Zn2GeO4 (R-3): theory against experiment

### Volume
| source | value | notes |
|---|---|---|
| rev-vdW-DF2 | 13.55 Å³/atom | calculated |
| optB88-vdW | 13.64 Å³/atom | calculated |
| LAK | 13.7 Å³/atom | calculated |
| r²SCAN+D3 | 13.17 Å³/atom | calculated |
| PBEsol | 13.3 Å³/atom | calculated |
| HSE06 | 13.42 Å³/atom | calculated |
| SCAN | 13.26 Å³/atom | calculated |
| LDA | 12.8 Å³/atom | calculated |
| r²SCAN | 13.28 Å³/atom | calculated |
| PBE0 | 13.4 Å³/atom | calculated |
| BEEF-vdW | 14.02 Å³/atom | calculated |
| PBE | 13.86 Å³/atom | calculated |
| MACE-MPA-0 (machine-learned potential) | 13.95 Å³/atom | calculated |
| rVV10 | 13.92 Å³/atom | calculated |
| lab | 13.41 Å³/atom | diffraction |

### Bulk modulus
| source | value | notes |
|---|---|---|
| r²SCAN+rVV10 | 123 GPa | calculated |
| r²SCAN | 122 GPa | calculated |
| lab | 117.8 GPa | powder, 295 K, synchrotron X-ray diffraction in a diamond anvil cell |

### Band gap
| source | value | notes |
|---|---|---|
| G0W0 from PBE, on the r²SCAN structure | 4.56 eV | calculated |
| rev-vdW-DF2 | 2.00 eV | calculated |
| GLLB-SC, on the r²SCAN structure | 4.47 eV | calculated |
| DD-RSH-CAM+SOC | 6.20 eV | calculated |
| HSE06 | 4.06 eV | calculated |
| vdW-DF2 | 1.60 eV | calculated |
| LDA | 2.18 eV | calculated |
| BEEF-vdW | 2.06 eV | calculated |
| revPBE | 1.99 eV | calculated |
| PBE | 1.98 eV | calculated |
| B3LYP | 4.17 eV | calculated |
| PBE0 | 4.78 eV | calculated |
| HLE17, on the r²SCAN structure | 3.41 eV | calculated |
| PBEsol | 2.06 eV | calculated |
| lab | 4.68 eV | - |
| lab | 4.9 eV | 300 K |
| lab | 4.6 eV | willemite |